DFT results

Task: estimate the DFT-PBEsol result for Co2PdAl4 (space group Imm2).
Answer: B<sub>0</sub> 145 GPa

Task: estimate the rVV10 result for C<sub>15</sub>H<sub>10</sub>Te<sub>2</sub> (space group P-1, triclinic).
Answer: calculated minimum direct band gap 0.352 eV

Q: What does hybrid DFT (HSE06) give for ilmenite-type zinc metastannate (space group R-3, rhombohedral) (-3% uniaxial strain along [0001])?
A: The calculated minimum direct band gap is 3.488 eV, the orientationally averaged effective hole mass (harmonic average) is 2.950 m_e, the strain energy E<sub>s</sub> is 6.396 meV atom⁻¹ and the axial stress under uniaxial loading (tensile positive) is -5.654 GPa.
Experimentally, unstrained ZnSnO3 (R-3) has a band gap of 3.7 eV (powder, optical absorption).

Q: What does DFT (LDA) give for ordered PbSe<sub>0.5</sub>Te<sub>0.5</sub> (space group R-3m, rhombohedral)?
A: The volume per atom is 30.3 A^3/atom.

Q: What does PET-OMat-S+D3(BJ) (machine-learned potential) give for Na<sub>2</sub>AuCoO<sub>4</sub> (space group Pm, monoclinic) (at 4 GPa)?
A: The volume per atom is 12.7 A^3/atom.

Q: What does hybrid DFT (HSE06) give for MnAg<sub>5</sub>Al (space group P4/mmm, tetragonal)?
A: The volume per atom is 18.4 A^3/atom.

Task: estimate the DFT-PBEsol result for Cr<sub>3</sub>BP (space group Cmcm, orthorhombic).
Answer: N(E) within ~0.2 eV of E<sub>F</sub> 1.043 states/eV per atom

Q: What does mBEEF give for InAl<sub>5</sub>P<sub>3</sub>Sb<sub>3</sub> (space group P3m1, trigonal) (+1.6% biaxial strain in the (0001) plane, other dimensions held)?
A: The strain energy E<sub>s</sub> is 5.995 meV atom⁻¹ and the mean in-plane stress (negative in compression) is 2.330 GPa.

Q: What does DFT-PBEsol give for K3NaNb4O12 (space group Im-3m)?
A: The formation enthalpy is -2.63 eV atom⁻¹.

Task: estimate the r²SCAN+D3(BJ) result for 1T-HfSe2 (space group P-3m1) (+4.5% uniaxial strain along [1-100]).
Answer: volume per atom 25.8 A^3/atom

Task: estimate the DFT-PBEsol result for Mn<sub>5</sub>FeCo<sub>4</sub> (space group P4/mmm, tetragonal).
Answer: transverse sound velocity v<sub>t</sub> of the polycrystalline aggregate 3.639 km s⁻¹ and elastic Debye temperature θ<sub>D</sub> 543.4 K

Task: estimate the hybrid DFT (HSE06) result for La<sub>2</sub>Pd<sub>4</sub>GaAl<sub>3</sub> (space group P-4m2, tetragonal).
Answer: volume per atom 19.7 A^3/atom

Task: estimate the PET-OMAD-S (machine-learned potential) result for ordered In<sub>0.5</sub>Ga<sub>0.5</sub>Bi (space group I-42d, tetragonal) (+1.2% biaxial strain in the (001) plane).
Answer: volume per atom 35.0 A^3/atom

Task: estimate the DFT (LDA) result for Ta<sub>3</sub>Ir<sub>2</sub>PdGaAlIn (space group Pm, monoclinic).
Answer: N(E) within ~0.2 eV of E<sub>F</sub> 0.462 states/eV per atom

Q: What does DFT (LDA) give for HfTaSnTe<sub>6</sub> (space group P3m1, trigonal) (+2% uniaxial strain along [11-20])?
A: The N(E) within ~0.2 eV of E<sub>F</sub> is 0.521 states/eV per atom.

Task: estimate the r²SCAN-L result for Ga3Se4 (space group R-3m).
Answer: N(E) within ~0.2 eV of E<sub>F</sub> 0.173 states/eV per atom

Task: estimate the N12 result for C<sub>12</sub>Cl<sub>8</sub>N<sub>4</sub>S<sub>2</sub> (space group C2/m, monoclinic) (at 2 GPa).
Answer: calculated bandgap 0.16 eV

Q: What does DFT-PBEsol give for BaCa3Pd6Cu2 (space group R3m)?
A: The calculated bandgap is 0.00 eV.

Task: estimate the rev-vdW-DF2 result for NbMo<sub>2</sub>Pt<sub>2</sub>Al<sub>4</sub> (space group C222, orthorhombic) (at 4 GPa).
Answer: N(E) within ~0.2 eV of E<sub>F</sub> 0.771 states/eV per atom

Q: What does r²SCAN+D3(BJ)-ATM give for CH<sub>3</sub>N<sub>3</sub>O<sub>2</sub>S (space group P-1, triclinic)?
A: The formation enthalpy is -0.22 eV atom⁻¹.

Task: estimate the PET-OMat-S+D3(BJ) (machine-learned potential) result for C26H16O2 (space group P21/c).
Answer: volume per atom 9.8 A^3/atom
Experimentally, C26H16O2 (P21/c) has a volume of 10.26 Å³/atom (296 K, diffraction).

Q: What does MN15 give for CrGaF<sub>6</sub> (space group P-3, trigonal)?
A: The calculated bandgap is 6.55 eV.

Task: estimate the hybrid DFT (HSE06) result for Y<sub>4</sub>Au<sub>2</sub>ZnGa (space group R-3m, rhombohedral).
Answer: N(E) within ~0.2 eV of E<sub>F</sub> 0.496 states/eV per atom

Q: What does PBEsol+SOC give for Ni<sub>4</sub>SnSiO<sub>8</sub> (space group F-43m, cubic) (spins up-up-down-down)?
A: The magnetic moment per atom is 0.00 μB/atom.